We ran hybrid DFT (HSE06) on cubic BaCrO3 (remark: not the ground state) and found that its maximum spin magnetic moment on a single atom is 2.254 Bohr magnetons.
We ran DFT-PBEsol on TaWAl4 (Cmmm) and found that its V/N is 15.6 Å^3/atom.
We ran DFT-PBE on AlTaO4 (Pbcn) and found that its V/N is 10.3 Å^3/atom. Measurements on it find a volume of 10.06 Å³/atom (diffraction).
We ran DFT-PBEsol on BaGa2H2 (P-3m1) (remark: without LO-TO splitting) and found that its maximum zone-center phonon frequency (no LO-TO splitting) is 1397 cm⁻¹.
We ran HSE06@PBE on GeSiO4 (Cm) (-3% biaxial strain in the (100) plane, other dimensions held) and found that its calculated electronic band gap is 6.10 eV.
When W2TeO9 (Cmmm) is calculated with WC (remark: doubtful), the effective mass of electrons is 0.21 m0.
When MnRuO3 (R3c) ((0001) in-plane biaxial strain of -1%) is calculated with CHGNet 0.3.0 (machine-learned potential), the V/N is 11.0 Å^3/atom.
When monoclinic LaTaO4 (+0.5% strain applied along the [010] axis) is calculated with DFT (r2SCAN), the V/N is 13.7 Å^3/atom. Measurements on unstrained LaTaO4 (P21/c) find a volume of 13.59 Å³/atom (diffraction).
When an isolated sheet of MoSSe is calculated with PBE0@PBE (remark: doubtful), the IP is 5.75 eV.
We ran DFT (r2SCAN) on LuRu3C (Pm-3m) (-1.2% biaxial strain in the (110) plane) and found that its mean density of states in a window of roughly ±0.2 eV centred on EF is 0.553 states/eV per atom, its energy relative to the unstrained structure is 6.103 meV atom⁻¹ and its mean biaxial stress (tension positive) is -5.967 GPa.
When ScInYN3 (P-3m1) is calculated with PET-OMAD-S (machine-learned potential), the elastic stiffness c44 is 99.42 GPa, the Poisson's ratio from the Hill-averaged bulk and shear moduli is 0.239, the vL (polycrystal) is 7.087 km s⁻¹, the vt (polycrystal) is 4.149 km s⁻¹ and the Debye temperature derived from elastic moduli is 587.9 K.
We ran DFT-PBE on an isolated sheet of GaAs (remark: doubtful) and found that its mean density of states in a window of roughly ±0.2 eV centred on EF is 0.097 states/eV per atom.
We ran WC on Cd2HgTe3 (Imm2) and found that its Debye temperature derived from elastic moduli is 141.2 K.
We ran DFT-PBE on monoclinic NiP2 and found that its lattice parameter a is 6.494 angstrom, its unit-cell edge length b is 5.608 angstrom, its c-axis lattice parameter is 5.628 angstrom, its mass per unit volume is 4.487 g/cm3, its mean nearest-neighbor separation is 2.206 angstrom and its β (conventional cell) is 119.4 deg. Experiment gives it a = 6.374, b = 5.616, c = 5.629 Å (single crystal, 100 K, single-crystal X-ray diffraction, on the paper's own axes) and a density of 4.576 g/cm³ (x-ray).
When GeSi2 (P3m1) is calculated with GFN1-xTB (tight binding), the G_VRH is 42.07 GPa, the Young's modulus (Voigt–Reuss–Hill average) is 107.4 GPa, the elastic stiffness c11 is 142.6 GPa, the elastic stiffness c12 is 52.53 GPa, the elastic stiffness c13 is 45.32 GPa and the elastic stiffness c33 is 149.7 GPa.
We ran DFT-PBE on Sr2RuSnO6 (I4/m) ((001) in-plane biaxial strain of +1.6%) and found that its mean density of states in a window of roughly ±0.2 eV centred on EF is 0.424 states/eV per atom, its spin polarisation of the electronic states near the Fermi level is -99.83 % and its maximum spin magnetic moment on a single atom is 1.403 Bohr magnetons.